Calculated properties

## PaSO [F-43m]
MACE-MPA-0 (machine-learned potential) results
remark: doubtful: the cell and its end members may not have kept one structure
energy of mixing from PaO2 and PaS2 in the Fm-3m structure: 471.0 meV/atom

## Fe3InO6 [R3], In-site Hg (Hg_In), 1 of 4 replaced
optB88-vdW results
remark: doubtful: it includes the strain energy of another functional's geometry
substitution energy: 3.56 eV

## tetragonal scheelite bismuth vanadium tetraoxide
r2SCAN results
volume: 12.7 Å³ per atom
experiment: BiVO4 (Pbcn): volume = 13.46 Å³/atom (diffraction)

## AlCoNa2O4 [C2/m]
PBEsol results
lattice constant a: 10.62 Å
lattice constant b: 2.879 Å
lattice constant c: 4.964 Å
density: 4.339 g/cm³
mean distance to the nearest neighbour: 2.020 Å
β of the conventional cell: 98.81 °